First-principles data

With DFT-PBE, we obtain for YbGa (Pm$\bar{3}$m, #221) a magnetic moment of 0.0 μ_B/atom. With a calculation of effective masses (r2SCAN on HSE06's structure, without spin-orbit coupling), we obtain for ordered In$_2$Ge$_{0.5}$Si$_{0.5}$S$_2$ (P2$_1$/m, #11) a depth of the highest opposite-spin valence state below the valence band maximum of 0.00 eV and a larger of mean m$_e$* and mean m$_h$* at the r²SCAN level of 0.37 m0. With DFT-r2SCAN, we obtain for LuPdAu$_2$ (P4/mmm, #123) a formation energy per atom of -0.7 eV atom⁻¹. With r2SCAN+rVV10, we obtain for SrTh2N2F4 (I4/mmm) a theoretical density of 7.62 g/cm^3, a ΔE vs. competing phases of 8 meV/atom and an energy of cohesion of 6.63 eV atom⁻¹. With r2SCAN+rVV10, we obtain for KPbLaCl$_6$ (P$\bar{6}$, #174) (remark: without LO-TO splitting) a highest-frequency Γ mode without LO–TO splitting of 253 cm-1. Calculations on BaNb$_6$O$_{16}$ (Amm2, #38) with an independent-particle absorption spectrum (r2SCAN, shifted to HSE06's gap) yield a birefringence at a wavelength of 589 nm of 0.354, a refractive index at 589 nm of 2.40 and a calculated offset of the absorption edge above E$_g$ of 0.79 eV. With DFT-r2SCAN, we obtain for Rb$_3$K$_8$Ca$_2$H$_7$ (I4/mmm, #139) a formation energy per atom of -0.3 eV atom⁻¹. Calculations on AlB2-type lutetium diboride with PBEsol with the coupling to phonons yield a Sommerfeld coefficient of 2.89 mJ/(mol K²). Calculations on In$_3$BO$_3$ (P6$_3$/m, #176) with DFT-r2SCAN yield a magnetic moment of 0.0 μ_B/atom. Calculations on K$_2$PdP$_2$ (Cmcm, #63) with r2SCAN+rVV10 yield a theoretical density of 3.18 g/cm^3, a ΔE vs. competing phases of -64 meV/atom and an energy of cohesion of 3.30 eV atom⁻¹. As measured, it has a density of 3.142 g/cm³ (K2PdAs2 type, X-ray). With r2SCAN+U, we obtain for strontium nickelate (P6$_3$mc, #186) a volume per atom of 12 Å³ per atom. Calculations on Tl$_2$HgI$_4$ (I$\bar{4}$2m, #121) with at 0 K, r2SCAN+rVV10 yield a largest clamped electro-optic coefficient of 14.75 pm/V, a clamped Pockels figure of merit n³r maximised over direction of 212.9 pm/V and a maximum ratio of clamped n³r to the dielectric constant in the field direction of 8.59 pm/V. With DFT-r2SCAN, we obtain for Li$_2$Ni$_{12}$P$_7$ (P$\bar{6}$, #174) a volume per atom of 12 Å³ per atom. As measured, it has a volume of 12.07 Å³/atom (diffraction). Calculations on ordered In$_{0.25}$Al$_{0.75}$Sb (I$\bar{4}$2m, #121) with r2SCAN+rVV10 yield a magnetic moment of 0.0 μ_B/atom. Calculations on Ba$_2$Pd$_4$Sb$_2$Te (P$\bar{3}$m1, #164) with DFT-r2SCAN yield a theoretical density of 7.50 g/cm^3, a ΔE vs. competing phases of 56 meV/atom, an energy of cohesion of 4.06 eV atom⁻¹ and a total density of states (TDOS) at E$_F$ of 0.41 per eV per atom. Calculations on thallium tellurite (P3, #143) with DFT-r2SCAN yield an electron effective mass in the lightest direction of 0.52 m0, a maximum directional electron effective mass of 1.50 m0, an electron effective mass for density of states calculations of 1.63 m0, an energy separation to the next conduction band at the CBM of 1.94 eV, a minimum energy separation to the next conduction band for states near the CBM of 1.47 eV and a hole effective mass in the lightest direction of 0.51 m0. With DFT-r2SCAN, we obtain for ordered Ta$_{0.4}$Nb$_{0.6}$ (I4/mmm, #139) a formation energy per atom of 0.0 eV atom⁻¹. With r2SCAN+rVV10 with independent particles and HSE06's gap, where absorption reaches 1 per μm, we obtain for delafossite CuTaN2 (R-3m) (remark: by direct transitions alone, 0.22 eV above the indirect gap) a photon energy at which the absorption coefficient reaches 1 μm⁻¹ of 1.73 eV. Calculations on ZrTa$_2$Mo (Fm$\bar{3}$m, #225) with r2SCAN+rVV10 yield a formation energy per atom of 0.1 eV atom⁻¹. With r2SCAN+rVV10, we obtain for Sr$_3$As$_{11}$P$_3$ (P1, #1) a volume per atom of 26 Å³ per atom. Calculations on antiperovskite Ti$_3$InC (Pm$\bar{3}$m, #221) with DFT-PBEsol yield an electron-phonon resistivity at 300 K of 40 μΩ cm. Calculations on Bi$_{12}$PoO$_{20}$ (I23, #197) with DFT-r2SCAN yield an effective hole mass m$_h$* along the direction of largest mass of 22.6 m0, a separation ΔE between the top valence band and the next lower band at the hole band edge of 0.65 eV, a minimum energy separation to the next conduction band for states near the CBM of 0.00 eV, a minimum splitting between the top two valence bands near the VBM of 0.22 eV, an energy of the lowest opposite-spin conduction state above the conduction band minimum of 0.00 eV and a depth of the highest opposite-spin valence state below the valence band maximum of 0.00 eV. With DFT-PBEsol, we obtain for Li$_2$MgAl$_2$ (R$\bar{3}$m, #166) a magnetic moment of 0.0 μ_B/atom. Calculations on double perovskite Ba$_2$ScSbO$_6$ (element: Sb) with PBEsol, harmonic yield a PBEsol rms displacement of Sb along one axis at 298 K of 0.049 Å.